First-principles data

W2N [P63/mmc]; r2SCAN meta-GGA; DOS within ~0.2 eV of EF: 0.575 states/eV per atom
Cu₅InTe [No. 123], in the unit cell of Ni₅InTe; r2SCAN meta-GGA; DOS within ~0.2 eV of EF: 0.261 states/eV per atom
LaNiSiN [P4/nmm]; TPSS; DOS within ~0.2 eV of EF: 0.486 states/eV per atom
ordered TaGe₀.₅Si₁.₅ [No. 38]; HSE06 hybrid DFT; DOS within ~0.2 eV of EF: 0.250 states/eV per atom
Ag₂BaGaSn [No. 44]; DFT-LDA; DOS within ~0.2 eV of EF: 0.481 states/eV per atom
InIr₄Y [No. 216], in the unit cell of YNi₄In; GAM; DOS within ~0.2 eV of EF: 0.822 states/eV per atom
Al₆RhZn₂ [No. 189]; HISS (remark: doubtful); DOS within ~0.2 eV of EF: 0.258 states/eV per atom
L12 Rh₃Ta [No. 221], uniaxial strain ε = -2.4% along [110]; HSE06 hybrid DFT; DOS within ~0.2 eV of EF: 0.333 states/eV per atom; average Fermi velocity: 7.071 10⁵ m/s; elastic strain energy: 12.90 meV/atom; uniaxial stress (tension positive): -12.40 GPa
WHfS3Se [P3m1]; r2SCAN+rVV10+SOC; DOS within ~0.2 eV of EF: 0.245 states/eV per atom
AuTiW [No. 164]; DFT (PBEsol); DOS within ~0.2 eV of EF: 0.870 states/eV per atom; G_VRH: 68.86 GPa; VRH Young's modulus: 185.7 GPa; c11: 361.9 GPa; c12: 176.2 GPa; c13: 115.0 GPa
GaP₄Sb₃ [No. 6]; r2SCAN meta-GGA; DOS within ~0.2 eV of EF: 0.274 states/eV per atom
platinum silicide [No. 129]; AM05; DOS within ~0.2 eV of EF: 0.128 states/eV per atom
MoNb [No. 74]; AM05; DOS within ~0.2 eV of EF: 0.583 states/eV per atom; average Fermi velocity: 6.773 10⁵ m/s; total energy with respect to the CsCl structure type: 7.85 meV/atom
AlCTa₃ [No. 63]; r2SCAN+SOC; DOS within ~0.2 eV of EF: 0.318 states/eV per atom
Al₂Rh₂Sn [No. 164]; HSE06 hybrid DFT; DOS within ~0.2 eV of EF: 0.336 states/eV per atom; G_VRH: 66.13 GPa; VRH Young's modulus: 174.4 GPa; c11: 262.5 GPa; c12: 112.3 GPa; c13: 107.6 GPa
β-MoGe2 [I4/mmm]; HSE12; DOS within ~0.2 eV of EF: 0.052 states/eV per atom
La4Ag3Zn [P4/mmm], at 2 GPa; optB88-vdW; DOS within ~0.2 eV of EF: 1.056 states/eV per atom
Heusler ScCu2In [Fm-3m], -1% biaxial strain in the (001) plane; MS-PBEl; DOS within ~0.2 eV of EF: 0.355 states/eV per atom; average Fermi velocity: 6.244 10⁵ m/s; elastic strain energy: 2.082 meV/atom; mean biaxial stress (tension positive): -1.379 GPa
In₂Mg₆Sr [No. 123]; PBEsol+SOC; DOS within ~0.2 eV of EF: 0.406 states/eV per atom
AlC₂Nb₄Ru [No. 187]; r2SCAN meta-GGA; DOS within ~0.2 eV of EF: 0.456 states/eV per atom
Nb₂VW₃ [No. 123]; TPSS; DOS within ~0.2 eV of EF: 0.726 states/eV per atom
rock-salt indium(III) arsenide, +2% (001) biaxial strain, out-of-plane dimension fixed; DFT-LDA; DOS within ~0.2 eV of EF: 0.616 states/eV per atom; average Fermi velocity: 8.170 10⁵ m/s
GaIn₂ [No. 12], in the unit cell of In₂Sn; r2SCAN meta-GGA (remark: doubtful); DOS within ~0.2 eV of EF: 0.453 states/eV per atom
layered LiMoO2 [R-3m], at 6 GPa; revTPSS; DOS within ~0.2 eV of EF: 0.240 states/eV per atom; average Fermi velocity: 6.590 10⁵ m/s
L12 trinickel aluminide, +1.6% (001) biaxial strain, out-of-plane dimension fixed; HSE06 hybrid DFT; DOS within ~0.2 eV of EF: 0.235 states/eV per atom; spin polarization P close to the Fermi level: 21.44 %; largest local spin magnetic moment μ_spin: 0.542 μB; elastic strain energy: 6.669 meV/atom; mean biaxial stress (tension positive): 5.784 GPa [expt.: unstrained Ni3Al (cubic Cu3Au type (L1_2), Pm-3m): ordered moment 0.075 μB (for Ni, magnetisation)]
Ge₂Ta₂WZr [No. 107]; r2SCAN+SOC; DOS within ~0.2 eV of EF: 0.503 states/eV per atom
HfK₂O₆Ru [No. 225]; HSE06 hybrid DFT (remark: doubtful: the cells may be in different spin or electronic states, so their differences needn't come from the stated change); DOS within ~0.2 eV of EF: 0.270 states/eV per atom
CoNi₄Pt₃ [No. 123]; DFT (PBEsol); DOS within ~0.2 eV of EF: 1.419 states/eV per atom; spin polarization P close to the Fermi level: -55.65 %; G_VRH: 104.2 GPa; VRH Young's modulus: 274.1 GPa; c11: 413.7 GPa; c12: 150.7 GPa
Cu2MoBr6 [R-3]; PBEsol+SOC; DOS within ~0.2 eV of EF: 0.738 states/eV per atom; largest local spin magnetic moment μ_spin: 2.109 μB; maximum magnitude of the site-projected orbital moment: 0.031 μB
InPb [No. 123]; r2SCAN meta-GGA; DOS within ~0.2 eV of EF: 0.490 states/eV per atom; average Fermi velocity: 12.77 10⁵ m/s
AgAuS₂ [No. 12], uniaxial strain ε = +1% along [100]; r2SCAN+D3(BJ); DOS within ~0.2 eV of EF: 0.090 states/eV per atom; elastic strain energy: 0.153 meV/atom; uniaxial stress (tension positive): 0.244 GPa
Ta2CN [P3m1]; DFT (PBEsol); DOS within ~0.2 eV of EF: 0.587 states/eV per atom; average Fermi velocity: 3.474 10⁵ m/s